DFT results

ilmenite SnCdO$_3$ (R-3), $\mathrm{Ir_{Cd}}$, 1 out of 8 by HSE06 -> calculated widest band gap in the vicinity of the Fermi level 1.341 eV, calculated highest occupied to lowest unoccupied eigenvalue gap 0.000 eV; vs experimental value: undoped SnCdO3 (ilmenite, R-3): band gap 3.07 eV
CdTe, $\mathrm{Ru_{Cd}}$, 1 out of 16 by r2SCAN+D3(BJ)-ATM -> calculated widest band gap in the vicinity of the Fermi level 0.530 eV, calculated highest occupied to lowest unoccupied eigenvalue gap 0.000 eV; vs experimental value: undoped CdTe (F-43m): band gap 1.49 eV (300 K)
Al$_4$GaP$_2$As$_3$ (Cm) by OFR2 -> calculated widest band gap in the vicinity of the Fermi level 1.582 eV, calculated highest occupied to lowest unoccupied eigenvalue gap 1.582 eV
NbV3O10 (Pm) by HISS -> calculated widest band gap in the vicinity of the Fermi level 3.976 eV, calculated highest occupied to lowest unoccupied eigenvalue gap 3.976 eV, G$_{Hill}$ 43.10 GPa, E$_{Hill}$ 110.5 GPa, Voigt-Reuss-Hill Poisson ratio ν$_{VRH}$ 0.282
karrooite (Ti$_2$MgO$_5$), $\mathrm{Cd_{Ti}}$, 1 out of 12 by r²SCAN -> calculated widest band gap in the vicinity of the Fermi level 2.297 eV, calculated highest occupied to lowest unoccupied eigenvalue gap 0.313 eV; vs experimental value: undoped Ti2MgO5 (Cmcm): band gap 3.6 eV (298 K)
Bi3TaO7 (C2221), neutral O interstitial, 44-atom cell by mBJ -> calculated widest band gap in the vicinity of the Fermi level 3.528 eV, calculated highest occupied to lowest unoccupied eigenvalue gap 3.528 eV
pyrite-type MgO$_2$ by SG4 -> calculated widest band gap in the vicinity of the Fermi level 3.907 eV, calculated highest occupied to lowest unoccupied eigenvalue gap 3.907 eV; vs experimental value: MgO2 (Pa-3): optical gap 4.41 eV (nanostructure, UV-Vis absorption)
InSbSnS (R3m) by HSE06 -> calculated widest band gap in the vicinity of the Fermi level 0.210 eV, calculated highest occupied to lowest unoccupied eigenvalue gap 0.210 eV
MgBa$_2$P$_2$ (Cmc2$_1$) by HLE17 -> calculated widest band gap in the vicinity of the Fermi level 1.580 eV, calculated highest occupied to lowest unoccupied eigenvalue gap 1.580 eV
monoclinic Gd$_2$O$_3$ (C2/m), $\mathrm{H_{O}}$ (site 3 of 5), 1 out of 18 by HSE06 -> calculated widest band gap in the vicinity of the Fermi level 4.370 eV, calculated highest occupied to lowest unoccupied eigenvalue gap 0.528 eV, total spin moment m$_s$ of the cell 83 μ_B, maximum site-projected spin moment 6.842 μ_B; vs experimental value: Gd2O3 (C2/m): optical gap 5.1 eV (roughly, at an unstated temperature, by electron energy-loss spectroscopy, on a thinned polycrystal)
wurtz-stannite GaCd$_2$AgS$_4$ by HSE12s -> calculated widest band gap in the vicinity of the Fermi level 2.341 eV, calculated highest occupied to lowest unoccupied eigenvalue gap 2.341 eV; vs experimental value: band gap 2.28 eV (single crystal, 297 K, optical absorption edge)
stannite ZnCu$_2$SiTe$_4$ (I-42m), $\mathrm{Ti_{Zn}}$, 1 out of 5 by r²SCAN -> calculated widest band gap in the vicinity of the Fermi level 0.307 eV, calculated highest occupied to lowest unoccupied eigenvalue gap 0.307 eV; vs experimental value: undoped ZnCu2SiTe4 (stannite, I-42m): band gap 1.47 eV (300 K, direct)